DFT results

PBE predicts that monoclinic niobium diantimonide [C2/m] has a density of states within about 0.2 eV of the Fermi energy of 0.162 states/eV per atom. LDA gives rock-salt columbium carbide [Fm-3m] a density of states within about 0.2 eV of the Fermi energy of 0.353 states/eV per atom and an avg. Fermi velocity v_F of 8.248 10⁵ m/s. PBEsol gives AuPd2In [P-3m1] a density of states within about 0.2 eV of the Fermi energy of 0.443 states/eV per atom, a G_H of 32.37 GPa, a polycrystalline Young's modulus (Hill) of 90.42 GPa, an elastic constant C11 of 153.9 GPa, an elastic constant C12 of 124.2 GPa and an elastic constant C13 of 133.8 GPa. PBEsol gives tetragonal WSiC2 [P-4m2] (in the TiSiC2 lattice) a density of states within about 0.2 eV of the Fermi energy of 0.461 states/eV per atom. r2SCAN gives trigonal Ga3Pt2 [P-3m1] (in the Pt2Al3 lattice) a density of states within about 0.2 eV of the Fermi energy of 0.217 states/eV per atom, a polarization-averaged intraband plasma energy of 5.591 eV, an in-plane Drude plasma frequency of 6.168 eV, a bare c-axis plasma frequency ω_p,c of 4.203 eV, a (ρλ)_avg over directions of 15.28 10⁻¹⁶ Ω m² and an in-plane ρ_0 × λ (⊥ c) of 12.79 10⁻¹⁶ Ω m². PBE predicts that hexagonal PtLi [P-6m2] (remark: doubtful) has a density of states within about 0.2 eV of the Fermi energy of 0.298 states/eV per atom. WC predicts that Heusler InCu2Y has a density of states within about 0.2 eV of the Fermi energy of 0.344 states/eV per atom and an avg. Fermi velocity v_F of 6.774 10⁵ m/s. LDA (VWN) gives tetragonal Ru2GeSi [P4/mmm] (remark: doubtful) a density of states within about 0.2 eV of the Fermi energy of 0.152 states/eV per atom. r2SCAN gives fluorite-type lanthanum dihydride (at 10 gigapascals) a density of states within about 0.2 eV of the Fermi energy of 0.275 states/eV per atom, an avg. Fermi velocity v_F of 5.752 10⁵ m/s, a polarization-averaged intraband plasma energy of 4.329 eV and a (ρλ)_avg over directions of 15.78 10⁻¹⁶ Ω m². Measurements on LaH2 (Fm-3m) find a plasma energy of 3.88 eV (film, ellipsometry). PBE predicts that trigonal Zr2HfCN2 [P3m1] has a density of states within about 0.2 eV of the Fermi energy of 0.292 states/eV per atom. PBEsol+D3(BJ) predicts that hcp elemental cadmium [P63/mmc] (at 2 gigapascals) has a density of states within about 0.2 eV of the Fermi energy of 0.212 states/eV per atom and an avg. Fermi velocity v_F of 14.06 10⁵ m/s. PBEsol gives rock-salt LaSb [Fm-3m] (remark: doubtful) a density of states within about 0.2 eV of the Fermi energy of 0.149 states/eV per atom. PBEsol predicts that TiRh2In [Fm-3m] (on the lattice of TiCu2In) has a density of states within about 0.2 eV of the Fermi energy of 0.881 states/eV per atom and an avg. Fermi velocity v_F of 2.521 10⁵ m/s. PBEsol predicts that Cu3Au-type Ir3Nb has a density of states within about 0.2 eV of the Fermi energy of 0.393 states/eV per atom, an avg. Fermi velocity v_F of 6.115 10⁵ m/s, a G_H of 222.7 GPa, a polycrystalline Young's modulus (Hill) of 550.2 GPa, an elastic constant C11 of 570.1 GPa and an elastic constant C12 of 234.8 GPa. PBEsol gives hexagonal tricopper phosphide [P63/mmc] a density of states within about 0.2 eV of the Fermi energy of 0.077 states/eV per atom. r2SCAN predicts that β-lithium aluminide has a density of states within about 0.2 eV of the Fermi energy of 0.138 states/eV per atom, a G_H of 40.73 GPa, a polycrystalline Young's modulus (Hill) of 96.24 GPa, an elastic constant C11 of 79.49 GPa, an elastic constant C12 of 35.77 GPa and an elastic constant C44 of 61.72 GPa. RPBE predicts that cubic ruthenium monoaluminide [Pm-3m] (in the NiAl lattice) has a density of states within about 0.2 eV of the Fermi energy of 0.712 states/eV per atom, an avg. Fermi velocity v_F of 6.047 10⁵ m/s, a G_H of 143.9 GPa, a polycrystalline Young's modulus (Hill) of 372.8 GPa, an elastic constant C11 of 451.4 GPa and an elastic constant C12 of 230.0 GPa. When unstrained RuAl (Pm-3m) is measured, the shear modulus is 106 GPa (polycrystal, experimental column of Table 8). When unstrained RuAl (B2, Pm-3m) is measured, the Young's modulus is 267 GPa. LDA gives cubic TaNb [Pm-3m] a density of states within about 0.2 eV of the Fermi energy of 1.418 states/eV per atom, an avg. Fermi velocity v_F of 5.545 10⁵ m/s, a G_H of 50.05 GPa, a polycrystalline Young's modulus (Hill) of 138.8 GPa, an elastic constant C11 of 289.1 GPa and an elastic constant C12 of 161.9 GPa. LDA predicts that hexagonal Nb2CSn [P63/mmc] (in the Nb2CAs lattice) has a density of states within about 0.2 eV of the Fermi energy of 0.302 states/eV per atom. PBE gives cubic lanthanum diiodide [Fm-3m] a density of states within about 0.2 eV of the Fermi energy of 1.992 states/eV per atom and an avg. Fermi velocity v_F of 1.340 10⁵ m/s. vdW-DF-cx gives TiP-type zirconium monoarsenide [P63/mmc] a density of states within about 0.2 eV of the Fermi energy of 0.325 states/eV per atom. r2SCAN predicts that fcc iridium has a density of states within about 0.2 eV of the Fermi energy of 0.877 states/eV per atom, an avg. Fermi velocity v_F of 8.174 10⁵ m/s, a G_H of 239.4 GPa, a polycrystalline Young's modulus (Hill) of 593.2 GPa, an elastic constant C11 of 635.4 GPa and an elastic constant C12 of 250.4 GPa. Measurements on it find a shear modulus of 214 GPa, a Young's modulus of 517 GPa (fcc, 293 K, static), a C11 of 580 GPa (single crystal, 300 K) and a C12 of 242 GPa (single crystal, 300 K). LDA predicts that tetragonal Ni2CaGe2 [I4/mmm] has a density of states within about 0.2 eV of the Fermi energy of 0.600 states/eV per atom. PW91 predicts that ZrVC2 [R-3m] has a density of states within about 0.2 eV of the Fermi energy of 0.438 states/eV per atom and an avg. Fermi velocity v_F of 4.046 10⁵ m/s. r2SCAN gives Be [P63/mmc] a density of states within about 0.2 eV of the Fermi energy of 0.071 states/eV per atom, a polarization-averaged intraband plasma energy of 6.044 eV, an in-plane Drude plasma frequency of 6.449 eV, a bare c-axis plasma frequency ω_p,c of 5.136 eV, a (ρλ)_avg over directions of 18.24 10⁻¹⁶ Ω m² and an in-plane ρ_0 × λ (⊥ c) of 16.45 10⁻¹⁶ Ω m². r2SCAN gives HfZr2NbN4 [P-6m2] a density of states within about 0.2 eV of the Fermi energy of 0.352 states/eV per atom, a G_H of 161.0 GPa, a polycrystalline Young's modulus (Hill) of 405.0 GPa, an elastic constant C11 of 526.0 GPa, an elastic constant C12 of 153.6 GPa and an elastic constant C13 of 148.9 GPa. WC gives tetragonal Fe2BaP2 [I4/mmm] a density of states within about 0.2 eV of the Fermi energy of 0.506 states/eV per atom. PBE gives Cu [Fm-3m] (-1.6% biaxial strain in the (001) plane) a density of states within about 0.2 eV of the Fermi energy of 0.302 states/eV per atom, an avg. Fermi velocity v_F of 10.93 10⁵ m/s, a polarization-averaged intraband plasma energy of 8.967 eV, an in-plane Drude plasma frequency of 8.950 eV, a bare c-axis plasma frequency ω_p,c of 9.000 eV and a (ρλ)_avg over directions of 6.711 10⁻¹⁶ Ω m². Experimentally, unstrained Cu (Fm-3m) has a plasma energy of 8.8 eV (by fitting optical data), a plasma energy of 9.3 eV (optical constants) and a plasma energy of 9 eV (approximate, Drude plasma energy). LDA predicts that tetragonal Al5VTaTi [P4/mmm] has a density of states within about 0.2 eV of the Fermi energy of 0.457 states/eV per atom. PBEsol gives BaZnSbF [P4/nmm] (on the lattice of SrZnSbF) a density of states within about 0.2 eV of the Fermi energy of 0.063 states/eV per atom. PBEsol predicts that face-centered cubic aluminium has a density of states within about 0.2 eV of the Fermi energy of 0.407 states/eV per atom, an avg. Fermi velocity v_F of 14.27 10⁵ m/s, a polarization-averaged intraband plasma energy of 12.42 eV and a (ρλ)_avg over directions of 5.042 10⁻¹⁶ Ω m². Measurements on it find a plasma energy of 14.8 eV and a product of resistivity and mean free path of 7.6 10⁻¹⁶ Ω m² (single crystal, by Fuchs' model, residual resistivity against thickness). PBEsol predicts that NaCl-type hafnium(IV) carbide has a density of states within about 0.2 eV of the Fermi energy of 0.141 states/eV per atom, a G_H of 193.2 GPa, a polycrystalline Young's modulus (Hill) of 462.9 GPa, an elastic constant C11 of 554.5 GPa, an elastic constant C12 of 105.7 GPa and an elastic constant C44 of 174.8 GPa. Experimentally, it has a shear modulus of 179 GPa (ceramic, 298 K, self-bonded sintered compact), a Young's modulus of 428 GPa (nanoindentation), a C11 of 500 GPa, a C12 of 114 GPa (B1 NaCl, 298 K) and a C44 of 180 GPa.